Simulation summary

[r²SCAN] GaAlN2 (space group P4/nmm): lattice constant a = 2.921 angstrom, cell parameter along the c axis = 8.289 angstrom, density = 5.858 g/cm³, nearest-neighbor distance averaged over all atoms = 2.026 angstrom, minimum distance from Al to its nearest neighbors = 1.994 angstrom, maximum distance from Al to its first-shell neighbors = 2.065 angstrom
[HSE06] Mg2Si3GeO10 (space group P-1): calculated band gap E_g = 6.18 eV
[SCAN+rVV10] SrBO3 (space group P1): formation energy = -2.69 eV per atom
[LDA] Ti3MoSi2 (space group Fmm2), +1% uniaxial strain along [010]: calculated band gap E_g = 0.00 eV
[BEEF-vdW] LuCuSn (space group P63/mmc): D(E) averaged from about 0.2 eV below to about 0.2 eV above E_F = 0.387 states/eV per atom
[HISS] SrCaIr4Ge4 (space group Cmmm): lowest optical-branch frequency at the BZ center (negative for an imaginary mode) = 85.40 cm⁻¹
[WC] chalcopyrite-type zinc silicon diphosphide: mean atomic volume = 18.7 Å³/atom
[r2SCAN+D3(BJ)] TaMoSSe3 (space group P3m1): lowest optical-branch frequency at the BZ center (negative for an imaginary mode) = 21.74 cm⁻¹
[HSE06+D3(BJ)] patrónite (vanadium tetrasulphide): calculated band gap E_g = 1.55 eV [measured: band gap 1.0 eV (approximate)]
[r²SCAN] CaBi2ZrO6 (space group R3), at 6 GPa (remark: without LO-TO splitting): highest-frequency Γ mode without LO–TO splitting = 672 cm⁻¹
[r2SCAN+rVV10] PbHg2Zn2Se5 (space group I-4m2): formation energy = -0.46 eV per atom
[r2SCAN-L] Ga4BAs5 (space group R3m), +0.5% uniaxial strain along [11-20] (remark: doubtful: the gap is so narrow that the bands may be crossed or inverted): calculated min. direct gap = 0.102 eV
[rigid-ion Morse (force field)] rutile (titania): mean atomic volume = 10.5 Å³/atom [measured: volume 10.38 Å³/atom (diffraction)]
[HSE06] Cd2Ge2P3As (space group C2): lattice constant a = 12.37 angstrom, b-axis lattice constant = 5.797 angstrom, cell parameter along the c axis = 5.836 angstrom, density = 4.821 g/cm³, nearest-neighbor distance averaged over all atoms = 2.406 angstrom, β (conventional cell) = 117.7 deg
[r2SCAN+rVV10] WNi3 (space group I4/mmm): mean atomic volume = 11.5 Å³/atom
[TASK] InAl3As3N (space group Pm): D(E) averaged from about 0.2 eV below to about 0.2 eV above E_F = 0.032 states/eV per atom